GePt5 (C2/m)
functional: DFT (PBEsol)
volume: 15.1 Å³/atom

EuMnSbF (Pmmn)
functional: r2SCAN meta-GGA
volume: 21.4 Å³/atom
experimental value: EuMnSbF (P4/nmm): volume 21.93 Å³/atom (293 K, diffraction)

F3PdTl (Pm-3m)
functional: SevenNet-0 (machine-learned potential)
volume: 16.4 Å³/atom

zinc telluride (P6_422), under uniaxial strain of +1.5% in the [0001] direction
functional: WC
volume: 25.2 Å³/atom
experimental value: unstrained ZnTe (F-43m): volume 28.08 Å³/atom (diffraction)

MnNb8 (I4/mmm)
functional: HSE06 hybrid DFT
volume: 17.0 Å³/atom

AlInSSe (Pm)
functional: rVV10
volume: 26.4 Å³/atom

In3P2Sb (Imm2)
functional: PET-MAD-S 1.6 (machine-learned potential)
volume: 28.5 Å³/atom

ZnCd2Se3 (P3m1), -3% uniaxial strain along [0001]
functional: Stillinger-Weber (force field)
volume: 25.5 Å³/atom

S2SeTeZn4 (I-4), (100)-plane biaxial strain: +2%
functional: PET-MAD-S 1.6 (machine-learned potential)
volume: 22.8 Å³/atom

AsCaCs (P4/nmm)
functional: optB88-vdW
volume: 36.4 Å³/atom

WZr (Fd-3m)
functional: r2SCAN+SOC
volume: 18.4 Å³/atom

CsI6RbZn2 (Cm)
functional: DFT (PBEsol)
remark: doubtful: it relaxed to a cell whose proportions differ from the given one's by over 8%
volume: 42.1 Å³/atom

strontium metavanadate (C2/m)
functional: CHGNet 0.3.0+D3(BJ) (machine-learned potential)
volume: 13.2 Å³/atom
experimental value: SrV2O6 (Pnma): volume 12.49 Å³/atom (diffraction)

MgIrZn2 (I4/mmm)
functional: DFT (PBEsol)
volume: 14.2 Å³/atom

AlIn2N3 (P3m1)
functional: AM05
volume: 13.8 Å³/atom

Hg3MgS3Te (Pmn2_1)
functional: PET-OMat-S+D3(BJ) (machine-learned potential)
volume: 27.1 Å³/atom

rock-salt zirconium(III) nitride (Fm-3m), (110)-plane biaxial strain: -1.6%
functional: OFR2
volume: 11.7 Å³/atom
experimental value: unstrained ZrN (Fm-3m): volume 11.99 Å³/atom (diffraction)

gallium mononitride
functional: GFN1-xTB (tight binding)
volume: 13.0 Å³/atom
experimental value: volume 11.52 Å³/atom (diffraction)

Pd (Fm-3m), -0.8% uniaxial strain along [111]
functional: r2SCAN-L
volume: 15.2 Å³/atom
experimental value: unstrained Pd (Fm-3m): volume 14.71 Å³/atom (diffraction)

GeSi2 (I-4m2)
functional: r2SCAN meta-GGA
volume: 20.9 Å³/atom

gadolinium nickel borocarbide (I4/mmm)
functional: DFT (PBEsol)
volume: 10.7 Å³/atom

CuIrW (P4/nmm)
functional: DFT-LDA
volume: 13.5 Å³/atom

AuHfTi (P4/nmm)
functional: DFT-LDA
volume: 17.6 Å³/atom

ScSn2Y (Pm)
functional: DFT (PBEsol)
volume: 24.9 Å³/atom